HSE06@PBE predicts that ordered K₀.₆Na₀.₄Cl [Immm] (uniaxially strained by -0.5% along [010]) has a calculated direct gap Eg,dir of 6.422 eV.
PBEsol predicts that Sc₂GaAl₂As₅ [Imm2] has an average volume per atom of 24.7 A^3/atom.
PBEsol gives Cd6S5Se [Cm] (+3% biaxial strain in the (001) plane, other dimensions held) an average distance from each atom to its closest neighbor of 2.580 Å, a minimum distance from Se to its nearest neighbors of 2.656 Å and a longest Se–neighbour distance in the first coordination sphere of 2.680 Å.
EAM (force field) gives Mo₆Cu₇ [R-3m] a compression modulus of 160 GPa.
SevenNet-l3i5 (machine-learned potential) predicts that Hg2PF [R3m] has a compression modulus of 43 GPa.
r2SCAN+rVV10 gives HfMoS₃Te [P3m1] a calculated electronic band gap of 0.00 eV.
PBE gives Sc4In3N7 [R-3m] (-1% biaxial strain in the (0001) plane) an average volume per atom of 11.9 A^3/atom.
PET-MAD-S 1.6 (machine-learned potential) gives PbHgS₂ [R3m] an enthalpy of formation of -0.35 eV per atom.
PBE predicts that Heusler LiPd2Ge [Fm-3m] has a unit-cell parameter a of 6.078 Å, a crystallographic density Dx of 8.648 g/cm3 and an average distance from each atom to its closest neighbor of 2.632 Å. As measured, it has a = 6.008 Å (Heusler L21, 300 K, powder XRD).
MACE-MPA-0+D3(BJ) (machine-learned potential) predicts that YLuAl₂O₆ [I-42m] has an average volume per atom of 9.9 A^3/atom.
SevenNet-0 (machine-learned potential) gives ordered Ga₀.₅Al₀.₅N [P3m1] an average volume per atom of 11.2 A^3/atom.
PBEsol gives Cu [Fm-3m] a crystallographic density Dx of 9.295 g/cm3, an average distance from each atom to its closest neighbor of 2.523 Å, a unit-cell parameter a of 3.568 Å and an average of the 12 shortest interatomic distances from the Cu site of 2.523 Å. As measured, it has a density of 8.9 g/cm³ (fcc) and a = 3.61 Å (cubic).
PBE gives Hf₄TaC₅ [R-3m] an average volume per atom of 12.2 A^3/atom.
AM05 predicts that ordered In₀.₅Ga₀.₅P₀.₅As₀.₅ [Pmm2] has a minimum optical phonon frequency ω_min at the Γ point (imaginary modes negative) of 68.25 cm⁻¹.
PBE+D3(BJ) predicts that SnReS₃Se [P3m1] (uniaxially strained by -1.2% along [0001]) has an average Poisson strain of 0.149 %.
AM05 predicts that cotunnite-type SrH₂ [Pnma] ((001) in-plane biaxial strain of -3.6%) has a calculated electronic band gap of 2.88 eV.